First-principles data

According to MS1, ScRuCoP2 (space group I-4m2) has a volume of 13.6 Å³ per atom. According to hybrid DFT (HSE06), cubic Ba$_2$AsTaO$_6$ (space group Fm$\bar{3}$m) has a volume of 14.2 Å³ per atom. At the mBEEF level, trigonal V$_2$TiSiC$_4$ (space group P3m1) shows a volume of 11.5 Å³ per atom. At the vdW-DF2 level, trigonal SnAl$_2$ZnO$_6$ (space group P$\bar{3}$m1) (+2.4% biaxial strain parallel to (0001)) shows a volume of 12.3 Å³ per atom. According to DFT (r2SCAN), rhombohedral Zn$_4$Cd$_4$S$_5$Se$_3$ (space group R3m) has a volume of 23.6 Å³ per atom. At the mBEEF level, cubic AgPtTi$_6$ (space group Pm$\bar{3}$) shows a volume of 16.1 Å³ per atom. According to PBE0, rhombohedral Cd$_4$MgS$_5$ (space group R3m) (-1.2% biaxial strain parallel to (11$\bar{2}$0)) has a volume of 24.6 Å³ per atom. At the hybrid DFT (HSE06) level, Rh2Sb (space group Fm-3m) shows a volume of 17.6 Å³ per atom. As measured, Rh2Sb (Pnma) has a volume of 15.89 Å³/atom (diffraction). At the PET-MAD-S 1.6 (machine-learned potential) level, orthorhombic HgBaSe$_2$ (space group Amm2) (uniaxially strained by -1% along [100]) shows a volume of 31.9 Å³ per atom. When unstrained HgBaSe2 (Pmc21) is measured, the volume is 30.76 Å³/atom (153 K, diffraction). According to r2SCAN+SOC, Ti2Ta3 (space group C2/m) has a volume of 17.7 Å³ per atom. At the revTPSS level, cubic AuPdCa$_2$ (space group Fm$\bar{3}$m) shows a volume of 22.3 Å³ per atom. According to hybrid DFT (HSE06), tetragonal GaPt$_5$P (space group P4/mmm) (uniaxially strained by -4.5% along [110]) has a volume of 14.6 Å³ per atom. At the DFT (r2SCAN) level, orthorhombic Ga$_2$InN$_3$ (space group Imm2) (at 7.5 GPa) shows a volume of 12.2 Å³ per atom. At the rev-vdW-DF2 level, monoclinic Sn$_3$TiSe$_8$ (space group P2/m) (uniaxially strained by +2.4% along [100]) shows a volume of 25.9 Å³ per atom. At the DFT (r2SCAN) level, hexagonal Zr$_2$N$_2$Se (space group P6$_3$/mmc) (at 8 GPa) shows a volume of 14.6 Å³ per atom. At the r2SCAN+D3(BJ) level, monoclinic Pt$_2$TiS$_3$Se$_3$ (space group Cm) (-0.75% biaxial strain parallel to (001)) shows a volume of 20.4 Å³ per atom. At the PET-OMat-S (machine-learned potential) level, tetragonal AlIn$_2$BN$_4$ (space group I$\bar{4}$) shows a volume of 11.4 Å³ per atom. At the DFT (LDA) level, hexagonal Nb$_4$N$_2$SnS (space group P$\bar{6}$m2) shows a volume of 14.1 Å³ per atom. According to optB88-vdW, tetragonal Ni$_2$LiP$_2$ (space group I4/mmm) has a volume of 13.2 Å³ per atom. When it is measured, the volume is 13.04 Å³/atom (diffraction). At the PET-MAD-S 1.6 (machine-learned potential) level, trigonal Ga$_2$AlAsBi$_2$ (space group P3m1) shows a volume of 29.1 Å³ per atom. At the HSEsol+SOC level, monoclinic Au$_2$InSb (space group Pm) (remark: doubtful: it relaxed to a cell whose proportions differ from the given one's by over 8%) shows a volume of 21.0 Å³ per atom. According to DFT (r2SCAN), LiCaBN2 (space group I-4m2) has a volume of 16.2 Å³ per atom. At the rev-vdW-DF2 level, trigonal LiI (space group P$\bar{3}$m1) (uniaxially strained by -0.5% along [1$\bar{1}$00]) shows a volume of 32.6 Å³ per atom. When unstrained LiI (Fm-3m) is measured, the volume is 27.00 Å³/atom (diffraction). At the SG4 level, rhombohedral ThSrBr$_6$ (space group R$\bar{3}$) shows a volume of 38.3 Å³ per atom.